LaCrOS2 in Pnma by r2SCAN => formation energy per atom -2.29 eV/atom
Y<sub>2</sub>CAs in I-42d by r2SCAN => formation energy per atom -1.04 eV/atom
Gd<sub>2</sub>AgO<sub>4</sub> in Cmce by r2SCAN => theoretical direct band gap 0.36 eV
Eu2VBr6 in R-3 by PBE => net spin moment 1.89 μ_B/atom
Li<sub>2</sub>PbCl<sub>4</sub> in I4/mmm by r²SCAN+rVV10 => V/N 23.5 A^3/atom
O3-NaCoO2 in R-3m by r2SCAN => net spin moment 0.00 μ_B/atom
S<sub>2</sub>O<sub>7</sub>I<sub>3</sub>Cl<sub>3</sub> in P1 by r²SCAN+D4 => net spin moment 0.00 μ_B/atom
LaFeSiH in P4/nmm by r2SCAN => theoretical density 5.60 g cm⁻³, ΔE vs. competing phases 18 meV atom⁻¹, cohesive energy 4.50 eV/atom, density of states at the Fermi level 0.11 per eV per atom
Se2Br2 in Aea2 by r²SCAN+rVV10 => formation energy per atom -0.10 eV/atom
Sr<sub>3</sub>Al<sub>2</sub>P<sub>4</sub> in C2/c by HSE06 => theoretical bandgap energy 1.95 eV
ferrous hydroxychloride in P-1 by r2SCAN => theoretical direct band gap 1.01 eV
LiSc<sub>4</sub>Si<sub>3</sub> in P-31m by PBE => formation energy per atom -0.63 eV/atom
LaY<sub>2</sub>Ge<sub>6</sub> in P-4m2, compare: mixture by PBEsol => V<sub>0</sub> (PBEsol) 21.26 A^3/atom, energy of formation ΔE<sub>f</sub> (GGA-PBEsol) -0.700 eV/atom
Er<sub>6</sub>Sc<sub>2</sub>As<sub>7</sub> in Fm-3m by r2SCAN (remark: 4f levels left out) => theoretical bandgap energy 0.00 eV
MnRhSb in F-43m by PBE => maximum local magnetic moment 3.54 μB, spontaneous magnetization 0.69 T, unsigned degree of spin polarisation at E<sub>F</sub> 16 %, FM stabilisation energy against the most favourable competing order 57 meV per magnetic atom; vs lab value: saturation moment per atom = 1.21 μB (C1_b half-Heusler)
RbTiCl<sub>4</sub> in Cmcm by r²SCAN+rVV10 => V/N 27.3 A^3/atom
Cs3Bi2Cl9 in P-3m1, gap: HSE06 by the Bethe-Salpeter equation (on r²SCAN's bands, from HSE06's gap) => first optically allowed excitonic transition energy (using the HSE06 bandgap) 3.29 eV
K<sub>3</sub>MnBr<sub>5</sub> in P6<sub>3</sub>/mcm by r²SCAN+U+rVV10 => theoretical density 3.54 g cm⁻³, ΔE vs. competing phases 57 meV atom⁻¹
1T-titanium diselenide by r²SCAN+D4 => V/N 22.3 A^3/atom; vs lab value: volume = 21.60 Å³/atom (diffraction)
GaAlTe<sub>2</sub> in Cm, gap: HSE06, wavelength: 589, thickness: 500 by r²SCAN+rVV10 with independent particles and HSE06's gap => high-frequency dielectric constant ε<sub>∞</sub> in the independent-particle approximation 8.06
HfNi3Au2 in Cmc21 by r2SCAN => modulus of rigidity (G) 71 GPa, Young modulus 190 GPa
RbMn<sub>2</sub>AsS in Cmmm by r²SCAN+rVV10 => formation energy per atom -0.95 eV/atom
ArTl<sub>2</sub>SiF<sub>6</sub> in I4/mmm by r2SCAN => V/N 18.4 A^3/atom
VSiF<sub>6</sub> in P-31c by r²SCAN+U (remark: the magnetic order is undecided) => spontaneous magnetization 0.40 T, FM stabilisation energy against the most favourable competing order 0.0 meV per magnetic atom
Ba<sub>3</sub>Hf<sub>2</sub>O<sub>7</sub> in I4/mmm by r2SCAN => net spin moment 0.00 μ_B/atom
TaIr in Pnma by PBE => net spin moment 0.00 μ_B/atom
spinel cadmium aluminate by PBE => formation energy per atom -2.41 eV/atom; vs lab value: formation enthalpy = -1917 kJ/mol (298 K, Kubaschewski's thermochemical tables)
K2GaAlTe4 in I-4 by r2SCAN => net spin moment 0.00 μ_B/atom
NpZrB<sub>4</sub> in P6/mmm by r2SCAN => V/N 11.0 A^3/atom
Y<sub>3</sub>MgH<sub>4</sub> in P4/mmm by PBE => V/N 15.8 A^3/atom
gadolinium borate in P2<sub>1</sub> by r²SCAN+rVV10 => modulus of rigidity (G) 32 GPa, Young modulus 87 GPa
LiCuMnSe<sub>2</sub> in P2<sub>1</sub>/m by r2SCAN => formation energy per atom -0.83 eV/atom